Calculated properties

* cubic AuCr$_{4}$InS$_{8}$ in F$\bar{4}$3m, (001)-layered antiferromagnetic order: DFT (PBEsol) average volume per atom 18.2 Å³ per atom
* monoclinic BIn$_{5}$N$_{6}$ in Cm: SevenNet-l3i5 (machine-learned potential) frequency of the lowest Γ-point optical mode (negative values denote imaginary frequencies) 84.30 cm⁻¹
* rhombohedral MoN$_{2}$W in R3, biaxially strained by +2.4% in the (11$\bar{2}$0) plane: DFT (PBEsol) cell length c 17.48 Å, crystallographic density D$_{x}$ 12.58 g/cm3, nearest-neighbor distance averaged over all atoms 2.181 Å, smallest first-neighbour distance of tungsten 2.171 Å, distance from tungsten to the furthest atom in its first coordination sphere 2.198 Å, strain perpendicular to the (11$\bar{2}$0) plane -1.719 %
* monoclinic HfO$_{8}$Ti$_{2}$Zr in Pm: HSEsol computed bandgap 4.81 eV
* Al2BN3, sheet, +2% biaxial strain in its plane: DFT (PBE) (remark: without LO-TO splitting) highest phonon wavenumber at q = 0 (without LO–TO splitting) 1024 cm⁻¹
* BiSbS3, sheet: WC (remark: without LO-TO splitting) highest phonon wavenumber at q = 0 (without LO–TO splitting) 280 cm⁻¹
* tetragonal Ga$_{2}$InN$_{4}$Sc in P$\bar{4}$2m, [100] axis strained by +2%, remaining dimensions unchanged: MACE-MPA-0 (machine-learned potential) elastic strain energy 2.562 meV/atom, uniaxial stress (+ tensile, − compressive) 3.058 GPa
* orthorhombic ClCuMgP in Pmm2, under uniaxial strain of -1.5% in the [100] direction: PW91 computed bandgap 0.00 eV
* rhombohedral BaO$_{6}$Sc$_{2}$Zr in R32: MACE-MPA-0 (machine-learned potential) average volume per atom 13.6 Å³ per atom
* delta-titanium hydride in Fm$\bar{3}$m: WC near-Fermi-level density of states (DOS, window half-width ≈ 0.2 eV) 0.583 states/eV per atom, mean Fermi speed 1.901 10⁵ m/s
* tetragonal Cs$_{2}$O$_{12}$SrV$_{4}$ in P4/mmm, under uniaxial strain of +1.5% in the [001] direction: DFT (r2SCAN) average volume per atom 18.8 Å³ per atom [expt.: unstrained Cs2O12SrV4 (P4/mmm): volume = 18.41 Å³/atom (diffraction)]
* tetragonal yttrium orthoaluminate in I4/mcm: DFT (PBEsol) static dielectric constant κ 29.0 [expt.: YAlO3 (Pnma): static permittivity = 16 (298 K)]
* monoclinic Cu$_{2}$InO$_{4}$Sc in P2/m: revPBE CBM effective mass 0.62 m_0
* cubic Ni$_{4}$Si$_{3}$SnV$_{4}$ in P$\bar{4}$3m: DFT (r2SCAN) (remark: doubtful: it includes the strain energy of another functional's geometry) formation enthalpy -0.29 eV/atom
* monoclinic Co$_{3}$NiSi$_{8}$ in C2/m: RPBE near-Fermi-level density of states (DOS, window half-width ≈ 0.4 eV) 0.264 states/eV per atom
* MnFeCo in P3m1: DFT (PBEsol) average volume per atom 10.1 Å³ per atom
* SrZn2Ge2 in I4/mmm, at 1 GPa: DFT (r2SCAN) average volume per atom 20.0 Å³ per atom
* rhombohedral Al$_{3}$BiO$_{6}$ in R3: DFT (LDA) average volume per atom 9.8 Å³ per atom
* tetragonal AgCuNi$_{4}$Sn$_{2}$ in P4/mmm, under uniaxial strain of -1% in the [100] direction: DFT (PBE) average volume per atom 14.5 Å³ per atom
* tetragonal AuInO$_{2}$ in P4mm, lattice fixed to that of AuGaO$_{2}$: DFT (LDA) near-Fermi-level density of states (DOS, window half-width ≈ 0.2 eV) 0.676 states/eV per atom, mean Fermi speed 2.137 10⁵ m/s
* orthorhombic O$_{5}$Sb$_{2}$Si in Imm2: PBE+D3(BJ) formation enthalpy -1.37 eV/atom
* fcc platinum: PW91+SOC near-Fermi-level density of states (DOS, window half-width ≈ 0.2 eV) 1.582 states/eV per atom, mean Fermi speed 4.058 10⁵ m/s
* rhombohedral C$_{5}$CrNb$_{2}$Zr$_{2}$ in R$\bar{3}$m: DFT (PBEsol) (remark: doubtful) computed bandgap 0.00 eV
* trigonal MoNbS$_{8}$W$_{2}$ in P3m1, biaxially strained by -0.8% in the (0001) plane: GFN1-xTB (tight binding) average volume per atom 16.8 Å³ per atom
* MoReSe$_{4}$, atomically thin sheet, uniaxially strained in-plane by -0.8%, normal to a shortest lattice vector: DFT (LDA) near-Fermi-level density of states (DOS, window half-width ≈ 0.2 eV) 0.482 states/eV per atom
* GeBiSbTe4 in C2/m, +0.5% (010) biaxial strain: DFT (r2SCAN) lattice parameter along the a axis 26.86 Å, b 4.287 Å, cell length c 7.563 Å, crystallographic density D$_{x}$ 7.006 g/cm3, nearest-neighbor distance averaged over all atoms 2.999 Å, smallest first-neighbour distance of germanium 2.954 Å
* cubic rubidium silver bismuth chloride in Fm$\bar{3}$m: TPSS average volume per atom 32.0 Å³ per atom
* trigonal FeMnNa$_{14}$O$_{9}$ in P3: PBE+U highest spin moment of any atom 4.520 μ_B
* Al2NP in P-6m2: optB88-vdW CBM effective mass 0.15 m_0
* monoclinic Mo$_{3}$N$_{4}$W in P2/m: PET-OMat-S (machine-learned potential) polycrystalline shear modulus in the Voigt-Reuss-Hill approximation 217.5 GPa, aggregate Young's modulus Y (VRH) 539.8 GPa
* D019 SnV$_{3}$: CHGNet 0.3.0 (machine-learned potential) average volume per atom 15.6 Å³ per atom [expt.: volume = 15.99 Å³/atom (diffraction)]
* orthorhombic Cu$_{2}$KSe$_{4}$Ta in Ama2, biaxially strained by +2% in the (010) plane: DFT (PBEsol) elastic strain energy 2.534 meV/atom